Computed values

When iron orthotitanate (Fe2TiO4) in C2/c is calculated with r2SCAN+U, the rigidity modulus is 51.3 GPa, the Young's modulus is 139 GPa, the Poisson ratio (ν) is 0.36, the density ρ is 4.74 g/cm3, the bulk modulus under hydrostatic loading is 159 GPa and the universal anisotropy index A^U is 1.1. When Fe2TiO4 (spinel (low-pressure phase), Fd-3m) is measured, the bulk modulus is 144 GPa (powder, 300 K, equation-of-state fit to XRD volumes). When Fe2TiO4 (ulvöspinel, inverse spinel, Fd-3m) is measured, the density is 4.777 g/cm³ (298 K, X-ray density).
When NiFe2V3(PO4)6 in P1 is calculated with r2SCAN+U, the rigidity modulus is 46.8 GPa, the Young's modulus is 126 GPa, the Poisson ratio (ν) is 0.35, the density ρ is 3.46 g/cm3, the bulk modulus under hydrostatic loading is 140 GPa and the universal anisotropy index A^U is 0.89.